Simulation summary

In4PAs2Sb (Cm) / GGA-PBE / mean In-site bond distance (CN = 4): 2.705 Å
Pt2Mo-type VNi2, ε_biax = +0.75% in the (010) plane / GGA-PBEsol / lattice parameter a: 2.516 Å / cell parameter along the b axis: 3.483 Å / c-axis length: 7.562 Å / mass per unit volume: 8.436 g/cm3 / ⟨d_NN⟩: 2.488 Å / smallest first-neighbour distance of nickel: 2.485 Å [experimental value: VNi2 (Immm): a = 2.559, b = 3.549, c = 7.641 Å (diffraction, on the paper's own axes)]
rutile-type FeF2, +1% uniaxial deformation along [100] / GGA-PBE / maximum atom-resolved spin moment: 3.603 μ_B / strain energy E_s: 0.120 meV atom⁻¹ / axial stress under uniaxial loading (tensile positive): 0.453 GPa [experimental value: unstrained FeF2 (rutile, P42/mnm): ordered moment = 3.93 μB (single crystal, for Fe, high-energy nonresonant magnetic x-ray diffraction)]
Hf2ZrTiN4 (R3m) / SevenNet-0 (machine-learned potential) / Hill shear modulus: 102.1 GPa / E_VRH: 272.1 GPa / elastic stiffness coefficient c11: 409.8 GPa / elastic stiffness coefficient c12: 203.2 GPa / elastic stiffness coefficient c13: 220.2 GPa / elastic stiffness coefficient c33: 344.5 GPa